First-principles data

Crystal  Symmetry  System  measured  Theory  Remark  Theoretical E_gap [eV]
orthorhombic calcium hydride  -  -  -  r²SCAN0  -  5.12
sperrylite (platinum diarsenide)  -  -  band gap 0.8 eV (thermal gap)  HSE06, corrected for spin-orbit coupling  -  0.73
NaCl-type sodium iodide  -  -  band gap 5.9 eV (at an uncertain temperature)  r²SCANh  -  4.99
Ba2B6O9(OH)4  P21  on the r2SCAN structure  -  G₀W₀@HSE06  -  9.12
mullite-type BiMn2O5  -  -  band gap 1.2 eV (approximate value)  BLYP  -  0.83
alpha-magnesium orthosilicate  -  geometry: r2SCAN  optical gap 8.4 eV (optical absorption and reflectivity)  CAM-B3LYP  -  10.03
Rb2AgVS4  Fddd, orthorhombic  -  -  r²SCAN+rVV10  -  1.57
cubic titanium tetrabromide  -  -  -  MS2  -  3.16
ilmenite NaBiO3  R-3  on the r2SCAN structure  band gap 2.6 eV  HISS  -  3.25
K2Ce(PO4)2  I41/amd, tetragonal  -  K2Ce(PO4)2 (P21/c): band gap 2.46 eV (optical absorption)  SCAN  -  1.80
CsAg5Te3  P42/mnm  on the r2SCAN+rVV10 structure  -  HISS  -  0.70
DyNiSb  F-43m, cubic  -  band gap 0.13 eV (quoted experiment)  HSEsol  4f levels left out  0.46
chalcopyrite copper indium telluride  -  at the r2SCAN+rVV10 geometry  band gap 0.98 eV (chalcopyrite)  HSE06  -  1.02
monoclinic GaTe  C2/m  on the r2SCAN+rVV10 structure  band gap 1.66 eV (298 K)  GLLB-SC  -  1.63
delafossite copper indium oxide  -  -  -  rev-vdW-DF2  -  0.35
Zn2In2S5  R3m, rhombohedral  at the r2SCAN+rVV10 geometry  band gap 2.65 eV (IIIa, 77 K, direct, E perpendicular to c, reflection)  mBJ  -  0.60